Simulation summary

tetragonal HfWSe₅ (I4mm, #107), at 2 GPa | GGA-PBE | a-axis lattice constant 6.841 Å | c lattice constant 11.55 Å | density 4.650 g/cm^3 | mean nearest-neighbour (NN) spacing 2.392 Å | shortest bond length from W to its first coordination sphere 2.314 Å | maximum first-shell W–neighbour separation r_max 2.418 Å
monoclinic AgAlB₄C₄ (P2/m, #10), under uniaxial strain of -1% in the [001] direction | GGA-PBE | a-axis lattice constant 4.718 Å | lattice parameter b 2.768 Å | c lattice constant 7.571 Å | density 3.906 g/cm^3 | mean nearest-neighbour (NN) spacing 1.685 Å | shortest bond length from C to its first coordination sphere 1.543 Å
rhombohedral K₄NaCl₅ (R-3m, #166), +1.2% isotropic strain within the (0001) plane | GGA-PBE | a-axis lattice constant 4.459 Å | c lattice constant 53.72 Å | density 1.921 g/cm^3 | mean nearest-neighbour (NN) spacing 3.119 Å | shortest bond length from K to its first coordination sphere 3.176 Å | maximum first-shell K–neighbour separation r_max 3.177 Å
Pb2BiTaO6 (Pmm2) | r2SCAN+rVV10 | a-axis lattice constant 3.923 Å | lattice parameter b 7.936 Å | c lattice constant 5.312 Å | density 9.041 g/cm^3 | mean nearest-neighbour (NN) spacing 2.084 Å
orthorhombic Tb₃Fe₄Sn₄ (Fmm2, #42) | GGA-PBE | a-axis lattice constant 10.98 Å | lattice parameter b 11.05 Å | c lattice constant 7.829 Å
Mo2Re2S5Se3 (Pm) | PBE+D3(BJ) | a-axis lattice constant 5.492 Å | lattice parameter b 3.151 Å | c lattice constant 12.37 Å | density 7.461 g/cm^3 | mean nearest-neighbour (NN) spacing 2.422 Å | conventional-cell β 90.30 degrees
Ca3BiVO7 (I4mm) | GGA-PBE | a-axis lattice constant 4.138 Å | c lattice constant 20.19 Å | density 4.729 g/cm^3 | mean nearest-neighbour (NN) spacing 2.079 Å
orthorhombic SnGa₂O₄ (Ama2, #40) | GGA-PBEsol | a-axis lattice constant 8.441 Å | lattice parameter b 9.487 Å | c lattice constant 5.172 Å | density 5.166 g/cm^3 | mean nearest-neighbour (NN) spacing 1.884 Å | shortest bond length from Sn to its first coordination sphere 2.128 Å
rhombohedral ScAlN₂ (R-3m, #166) | GGA-PBE | a-axis lattice constant 3.057 Å | c lattice constant 14.82 Å | density 4.149 g/cm^3 | mean nearest-neighbour (NN) spacing 2.128 Å
trigonal Mg₂Zn₂S₃Se (P3m1, #156) | r²SCAN | a-axis lattice constant 3.958 Å | c lattice constant 12.92 Å | density 3.359 g/cm^3 | mean nearest-neighbour (NN) spacing 2.398 Å
2H-silver cobaltite, +0.75% isotropic strain within the (0001) plane | GGA-PBEsol | a-axis lattice constant 2.864 Å | c lattice constant 12.19 Å | density 7.627 g/cm^3 | mean nearest-neighbour (NN) spacing 1.953 Å | shortest bond length from Co to its first coordination sphere 1.901 Å | maximum first-shell Co–neighbour separation r_max 1.901 Å
monoclinic InAg₇O₄ (C2/m, #12) | GGA-PBEsol | a-axis lattice constant 7.271 Å | lattice parameter b 6.254 Å | c lattice constant 9.604 Å | density 7.316 g/cm^3 | mean nearest-neighbour (NN) spacing 2.079 Å | conventional-cell β 103.9 degrees
rhombohedral iron sesquioxide (R-3c, #167), under uniaxial strain of +1% in the [11-20] direction | GGA-PBE | a-axis lattice constant 4.767 Å | c lattice constant 13.31 Å | density 6.022 g/cm^3 | mean nearest-neighbour (NN) spacing 1.894 Å | shortest bond length from O to its first coordination sphere 1.891 Å | maximum first-shell O–neighbour separation r_max 1.971 Å [observed: unstrained Fe2O3 (hematite, R-3c): a = 5.04, c = 13.76 Å, density = 5.26 g/cm³ (specific gravity)]
trigonal Mo₂Se₃Te (P3m1, #156) | PBE+D3(BJ) | a-axis lattice constant 3.331 Å | c lattice constant 12.96 Å | density 7.416 g/cm^3 | mean nearest-neighbour (NN) spacing 2.562 Å | shortest bond length from Te to its first coordination sphere 2.703 Å | maximum first-shell Te–neighbour separation r_max 2.703 Å
orthorhombic indium orthovanadate (Cmmm, #65) | GGA-PBE | a-axis lattice constant 6.645 Å | lattice parameter b 6.928 Å | c lattice constant 3.020 Å | density 5.488 g/cm^3 | mean nearest-neighbour (NN) spacing 1.922 Å [observed: InVO4 (phase not stated): density = 4.61 g/cm³ (crystalline phase)]
Zn2SSe (P3m1), +1% biaxial strain in the (0001) plane | GGA-PBEsol | a-axis lattice constant 3.918 Å | c lattice constant 25.26 Å | density 4.783 g/cm^3 | mean nearest-neighbour (NN) spacing 2.364 Å | shortest bond length from S to its first coordination sphere 2.316 Å | maximum first-shell S–neighbour separation r_max 2.369 Å
monoclinic Nb₃TiO₈ (P2/m, #10), under uniaxial strain of -1.5% in the [001] direction | GGA-PBEsol | a-axis lattice constant 4.867 Å | lattice parameter b 2.927 Å | c lattice constant 9.490 Å | density 5.584 g/cm^3 | mean nearest-neighbour (NN) spacing 1.990 Å | shortest bond length from Nb to its first coordination sphere 2.004 Å
hexagonal TiMo₂C₃ (P-6m2, #187), +3% isotropic strain within the (0001) plane | GGA-PBE | a-axis lattice constant 3.032 Å | c lattice constant 16.59 Å | density 6.933 g/cm^3 | mean nearest-neighbour (NN) spacing 2.206 Å | shortest bond length from Mo to its first coordination sphere 2.180 Å | maximum first-shell Mo–neighbour separation r_max 2.253 Å
monoclinic lead diselenite (P2₁/c, #14), under uniaxial strain of -0.5% in the [010] direction | r²SCAN | a-axis lattice constant 4.576 Å | lattice parameter b 9.484 Å | c lattice constant 12.54 Å | density 5.811 g/cm^3 | mean nearest-neighbour (NN) spacing 1.800 Å | shortest bond length from Se to its first coordination sphere 1.670 Å [observed: PbSe2O5 (P21/c): a = 4.515 Å (295 K, diffraction structure determination, on the paper's own axes); unstrained PbSe2O5 (monoclinic): density = 5.93 g/cm³ (X-ray diffraction)]
tetragonal Cs₃TiF₇ (P4/mbm, #127), -2.4% isotropic strain within the (001) plane | GGA-PBE | a-axis lattice constant 8.456 Å | c lattice constant 6.498 Å | density 4.142 g/cm^3 | mean nearest-neighbour (NN) spacing 2.320 Å | shortest bond length from Ti to its first coordination sphere 1.884 Å | maximum first-shell Ti–neighbour separation r_max 1.892 Å [observed: unstrained Cs3TiF7 (P4/mbm): a = 8.473, c = 6.313 Å (diffraction)]
SnSi3O8 (C2/m), at 3 GPa | GGA-PBEsol | a-axis lattice constant 8.534 Å | lattice parameter b 5.669 Å | c lattice constant 4.341 Å | density 5.236 g/cm^3 | mean nearest-neighbour (NN) spacing 1.803 Å | shortest bond length from Sn to its first coordination sphere 2.002 Å
monoclinic Ru₃IrO₈ (C2/m, #12), +1.5% isotropic strain within the (001) plane | r²SCAN | a-axis lattice constant 9.106 Å | lattice parameter b 6.361 Å | c lattice constant 4.386 Å | density 8.149 g/cm^3 | mean nearest-neighbour (NN) spacing 1.945 Å | shortest bond length from Ru to its first coordination sphere 1.938 Å
rhombohedral Ta₄WC₅ (R-3m, #166), +1.5% isotropic strain within the (0001) plane | GGA-PBE | a-axis lattice constant 3.201 Å | c lattice constant 38.12 Å | density 14.25 g/cm^3 | mean nearest-neighbour (NN) spacing 2.238 Å | shortest bond length from C to its first coordination sphere 2.220 Å | maximum first-shell C–neighbour separation r_max 2.258 Å
W4Se7Te (P3m1), +2% biaxial strain in the (0001) plane | PBE+D3(BJ) | a-axis lattice constant 3.373 Å | c lattice constant 25.63 Å | density 9.312 g/cm^3 | mean nearest-neighbour (NN) spacing 2.566 Å | shortest bond length from W to its first coordination sphere 2.545 Å | maximum first-shell W–neighbour separation r_max 2.714 Å